Calculated properties

| formula | space group | case | theory | remark | result | measured |
|---|---|---|---|---|---|---|
| YNdO3 | P3m1 | on the lattice of LaNdO3 | DFT (PBE) | - | net magnetic moment μ 0.60 μB per atom | - |
| Ge5Si3 | P3m1 | at 6 GPa | DFT (PBE) | - | lowest zone-centre optic mode frequency (negative when imaginary) 46.67 cm^-1 | - |
| FeAsS | P21/c | +2.25% shear strain between [100] and [010] | DFT (PBEsol) | doubtful | effective mass of electrons 2.82 mₑ | - |
| KNbO3 | C2/m | - | DFT (PBEsol) | - | mass per unit volume 3.826 g/cm3; mean nearest-neighbour distance 2.084 Å; a 5.243 Å; unit cell dimension b 9.695 Å; lattice parameter c 6.242 Å; β (conventional cell) 99.98 degrees | KNbO3 (perovskite type): density 4.62 g/cm³ (X-ray cell volume) |
| ScInGa₂O₆ | R3 | +2% strain applied along the [11̄00] axis | DFT (PBEsol) | - | ΔE vs. the undeformed cell 2.760 meV atom⁻¹; uniaxial stress (tension positive) 4.193 GPa | - |
| BiSbTe₃ | R3m | biaxially strained by -2.25% in the (0001) plane | CHGNet 0.3.0+D3(BJ) (machine-learned potential) | without LO-TO splitting | highest optical phonon frequency at Γ 130 cm^-1 | unstrained BiSbTe3 (alloy, R-3m): highest zone-centre phonon 155.5 cm⁻¹ (Raman) |
| NbReS2Se2 | P-6m2 | +3% biaxial strain in the (0001) plane | r2SCAN+D3(BJ) | - | theoretical energy band gap 0.00 eV | - |
| alpha-MnTe | - | biaxially strained by +1.6% in the (0001) plane | DFT (PBE) | - | maximum site-projected spin moment 4.015 Bohr magnetons; ΔE vs. the undeformed cell 2.695 meV atom⁻¹; average in-plane stress (σ_xx + σ_yy)/2 (tensile > 0) 1.187 GPa | unstrained MnTe (P63/mmc): ordered moment 4.35 μB (single crystal, for Mn, single-crystal neutron diffraction at 90 K) |
| MnS2 | Pnnm | +3% biaxial strain in the (001) plane | DFT (PBE) | - | maximum first-shell bond length around sulfur 2.476 Å; strain perpendicular to the (001) plane -1.174 % | - |
| ordered MoS₀.₅SeTe₀.₅ | P3m1 | 4% unlike-species pairs, P3m1 ordering | DFT (PBE) | doubtful: it includes the strain energy of another functional's geometry | formation enthalpy -0.55 eV per atom | - |
| Ge2ZrTiO8 | P2 | -1.5% biaxial strain in the (001) plane | rigid-ion Morse (force field) | - | ΔE vs. the undeformed cell 5.695 meV atom⁻¹; average in-plane stress (σ_xx + σ_yy)/2 (tensile > 0) -5.277 GPa | - |
| Cs₂RbBiF₆ | Fm3̄m | - | HSE06@PBE | - | theoretical E_g^dir 6.293 eV | - |
| InAl₂Sb₃ | P1 | +3% strain applied along the [001] axis | r2SCAN meta-GGA | - | maximum first-shell bond length around antimony 2.851 Å; mean transverse strain ε_trans -0.740 % | - |
| Ta₃VO₁₀ | Pm | cell parameters taken from Ta₃NbO₁₀ | LDA+U | - | theoretical E_g^dir 2.074 eV | - |
| NbMo3 | P2/m | - | DFT (PBEsol) | - | a 2.749 Å; unit cell dimension b 4.463 Å; lattice parameter c 5.228 Å; mass per unit volume 10.01 g/cm3; mean nearest-neighbour distance 2.723 Å | - |
| ordered Hf₀.₂₅Zr₀.₇₅S₂ | R3̄m | - | MACE-MPA-0 (machine-learned potential) | without LO-TO splitting | highest optical phonon frequency at Γ 328 cm^-1 | - |
| 4H-Ba₀.₅Sr₀.₅MnO₃ | - | biaxially strained by +2% in the (0001) plane | DFT (PBEsol) | not the ground state | cell volume per atom 12.5 Å³/atom | - |
| Sr3GaPO7 | P63mc | - | DFT (PBE) | - | theoretical E_g^dir 3.029 eV | - |
| LuBi₂FeO₆ | R3̄ | pressure: 20 GPa | DFT (PBEsol) | - | mass per unit volume 10.94 g/cm3; mean nearest-neighbour distance 1.976 Å; average Lu-site bond length (6 nearest neighbors) 2.122 Å | - |
| Rb2PtC2 | P-3m1 | on the lattice of Cs2PtC2 | DFT (PBE) | - | effective mass of electrons 0.28 mₑ | - |
| Ca₃RhFeO₆ | R3̄c | - | r2SCAN meta-GGA | - | net magnetic moment μ 0.00 μB per atom | - |
| Ni₂AuGe | Fm3̄m | - | SCAN | - | average DOS within approximately ±0.2 eV of the Fermi level 0.532 states/eV per atom; mean Fermi velocity ⟨v_F⟩ 6.409 10⁵ m/s | - |
| TiGeO₄ | Cmmm | - | DFT-LDA | - | theoretical E_g^dir 1.206 eV | - |
| MnBi₂Te₄ | R3̄m | - | LAK | - | maximum site-projected spin moment 4.363 Bohr magnetons | ordered moment 4.04 μB (for Mn, 10 K, neutron powder diffraction) |